DFT results

| crystal | space group | case | observed | method | remark | result |
|---|---|---|---|---|---|---|
| Na$_2$SnTeO$_6$ | R3 | ε_[0001] = +2%, uniaxial | - | r²SCAN | - | mean strain normal to the load axis -0.165 % |
| Ga4AlP3As2 | R3m | +3% biaxial strain in the (10-10) plane, other dimensions held | - | GFN1-xTB (tight binding) | - | strain energy E$_s$ 18.20 meV/atom; mean in-plane stress (negative in compression) 3.980 GPa |
| Ba$_2$CoO$_3$ | Immm | - | - | PBEsol+SOC | doubtful | maximum site-projected spin moment 1.413 μ_B |
| MgK$_2$ZnH$_6$ | Fm-3m | - | - | PBEsol | - | mean atomic volume 11.7 Å³/atom |
| KYS2 | P-3m1 | - | - | PBEsol | - | total (electronic + ionic) dielectric constant 12.2 |
| SiGe$_4$C | P3m1 | under 4.5 GPa pressure | - | r²SCAN | - | DOS within ~0.2 eV of E$_F$ 0.070 states/eV per atom |
| lanthanum orthotantalate | Cmc2$_1$ | -1.2% equibiaxial strain in (010) | unstrained LaTaO4 (monoclinic P21/c): electronic permittivity 4.63 (ceramic, 300 K, infrared reflectivity fit) | r2SCAN+D3(BJ)-ATM | - | ⟨ε$_∞$⟩ 4.688; mean long-wavelength refractive index 2.165 |
| NaPrSe2 | R-3m | - | - | PBEsol+U | - | net magnetic moment μ 0.50 Bohr magnetons per atom |
| InAl$_3$SbAs$_3$ | P3m1 | - | - | r²SCAN | without LO-TO splitting | highest-frequency Γ mode without LO–TO splitting 375 cm^-1 |
| kesterite Li$_2$CuPS$_4$ | - | - | - | PBEsol | - | effective mass of electrons 1.24 mₑ |
| CoCuPd$_8$ | Cmmm | under 9 GPa pressure | - | LDA | - | net magnetic moment μ 0.38 Bohr magnetons per atom |
| TaPdCu4 | F-43m | - | - | PBEsol | - | intraband plasma frequency ω$_p$ (isotropic average) 3.927 eV; ⟨ρλ⟩ (orientational average) 10.67 10⁻¹⁶ Ω m²; Poisson's ratio (Hill) 0.305; polycrystalline longitudinal sound velocity 5.265 km/s; transverse acoustic velocity v$_T$ in polycrystalline form 2.789 km/s; Debye temperature from elastic constants 398.5 K |
| BaMgCu | P4/nmm | - | - | HSE06 | - | calculated energy band gap 0.00 eV |
| YGa$_3$N$_4$ | Pmm2 | - | - | SevenNet-0 (machine-learned potential) | without LO-TO splitting | highest-frequency Γ mode without LO–TO splitting 608 cm^-1 |
| Re3Se4Te2 | P-3m1 | - | - | LDA | doubtful | electron spin polarization in an energy window around E$_F$ 37.42 %; maximum site-projected spin moment 0.591 μ_B |
| PtCuAl | Imm2 | - | - | optB86b-vdW | - | mean atomic volume 13.6 Å³/atom |
| FrRb$_2$TaO$_4$ | I-42m | under biaxial strain of +2% in the (001) plane, other dimensions fixed | - | PET-MAD-S 1.6 (machine-learned potential) | - | strain energy E$_s$ 4.726 meV/atom; mean in-plane stress (negative in compression) 1.514 GPa |
| α-SnS | Pnma | at 1 GPa | SnS (Pnma) at ambient pressure: volume 24.54 Å³/atom (diffraction) | r2SCAN+rVV10 | - | mean atomic volume 23.9 Å³/atom |
| CsLiZrBr$_4$Cl$_2$ | C2 | - | - | r²SCAN | without LO-TO splitting | highest-frequency Γ mode without LO–TO splitting 314 cm^-1 |
| Sr3Sc2Ag2O5Se2 | I4/mmm | - | - | PBEsol | - | heat of formation -2.45 eV/atom |
| Ca2WO5 | C2 | - | - | HSE06 | - | calculated energy band gap 5.04 eV |
| Cs4IrO4 | C2/m | - | - | TASK | - | net magnetic moment μ 0.33 Bohr magnetons per atom |
| NbVRu | I4mm | - | - | PET-MAD-S 1.6 (machine-learned potential) | without LO-TO splitting | highest-frequency Γ mode without LO–TO splitting 323 cm^-1 |
| BaAg$_2$SiSe$_4$ | I-42m | - | - | PET-OMAD-S (machine-learned potential) | without LO-TO splitting | highest-frequency Γ mode without LO–TO splitting 400 cm^-1 |
| Sr$_2$LaCu | P4mm | - | - | r²SCAN | - | electron-phonon resistivity at 300 K 122.8 μΩ cm |
| Cs$_2$NaScH$_6$ | Fm-3m | - | - | RPA@r2SCAN | - | heat of formation -0.40 eV/atom |
| CN | Pnnm | ε = +1% along [010], all other strain components zero | - | MACE-MPA-0+D3(BJ) (machine-learned potential) | - | softest optical mode frequency at q = 0 (negative if unstable) 284.3 cm^-1 |
| phosphorus(III) chloride | P6$_3$ | under 1.5 GPa pressure | - | HSE06+D3 | - | relative volume variation -18.36 % |
| K$_2$AsF$_5$ | I4mm | - | - | DD-PBE0 | - | calculated direct gap E$_g$,dir 9.550 eV |
| Mn$_2$FeAl$_3$ | P4/mmm | [001]–[110] shear strain: +4.5% | - | PBEsol | - | calculated energy band gap 0.00 eV |
| chalcopyrite magnesium silicon arsenide | - | - | - | PBEsol | - | B$_0$ 63 GPa |
| Nb$_2$Rh$_4$ZnHg | Cmmm | - | - | LDA | - | DOS within ~0.4 eV of E$_F$ 0.443 states/eV per atom |